Calculated properties

formula  space group  system  functional  atomic volume [A^3/atom]  experiment
tetragonal ordered Ta0.5Nb0.5Ag  P4/mmm  -  rev-vdW-DF2  17.2  -
double perovskite barium magnesium tungstate  Fm-3m  under 2.5 GPa pressure  BLYP  14.0  Ba2MgWO6 (Fm-3m) at ambient pressure: volume 13.32 Å³/atom (diffraction)
CrB-type niobium monoboride  -  [010] axis strained uniaxially by +1%  DFT-PBE  11.6  unstrained NbB (Cmcm): volume 11.39 Å³/atom (diffraction)
rhombohedral AlBNAs  R3m  [0001] axis strained uniaxially by -2%  PET-OMAD-S+D3(BJ) (machine-learned potential)  11.9  -
tetragonal AlB2N2P  I-4m2  -2.4% isotropic strain within the (001) plane  PET-MAD-S 1.6 (machine-learned potential)  9.1  -
C15 ZrMo2  Fd-3m  at 5 GPa  DFT-r2SCAN  17.8  ZrMo2 (Fd-3m) at ambient pressure: volume 18.15 Å³/atom (diffraction)
trigonal WMoCSi  P3m1  -  DFT-r2SCAN  12.5  -
tetragonal ZrNbC2  P4/mmm  m/n superlattice, m = 1, n = 1  DFT-PBEsol  11.8  -
half-Heusler LiInGe  -  -  vdW-DF-cx  21.5  -
NaNCO  R3m  +1% biaxial strain in the (11-20) plane  DFT-PBEsol  14.4  unstrained NaNCO (R3m): volume 13.93 Å³/atom (diffraction)
rhombohedral aluminum carbide  -  under 16 GPa pressure  DFT-PBEsol  10.6  Al4C3 (R-3m) at ambient pressure: volume 11.42 Å³/atom (diffraction)
SiGe  Imm2  -  DFT-PBE  23.3  -
beta-strontium bromide  -  -  RPBE  36.9  SrBr2 (P4/n): volume 32.22 Å³/atom (diffraction)
cubic lithium sulfide  -  under 1.5 GPa pressure  DFT-PBEsol  14.6  Li2S (Fm-3m) at ambient pressure: volume 15.62 Å³/atom (diffraction)
hexagonal niobium arsenide (NbAs)  P6_3/mmc  -  DFT-PBE  18.2  NbAs (I41md): volume 17.39 Å³/atom (diffraction)
zinc-blende ZnSe  -  +1% isotropic strain within the (111) plane  Stillinger-Weber (force field)  23.0  unstrained ZnSe (F-43m): volume 22.55 Å³/atom (diffraction)
rock-salt silver chloride  Fm-3m  -  DFT-r2SCAN  21.3  volume 21.33 Å³/atom (diffraction)
cubic ZrV3  Fm-3m  -  DFT-PBEsol  15.0  -
trigonal GaBPSb  P3m1  -  DFT-PBEsol  19.0  -
hcp ruthenium  P6_3/mmc  -  DFT (LDA)  13.0  volume 13.55 Å³/atom (diffraction)
tetragonal tantalum diarsenide (TaAs2)  I4/mmm  -  DFT-PBE  17.0  -
tetragonal ordered In0.25Ga0.5Al0.25P  P-4m2  -  PBE+D3  21.9  -
zinc-blende gallium phosphide  F-43m  +1.2% isotropic strain within the (001) plane  PET-OMAD-S (machine-learned potential)  20.3  unstrained GaP (F-43m): volume 20.24 Å³/atom (diffraction)
BaCd2P2  P-3m1  -  DFT-r2SCAN  25.8  -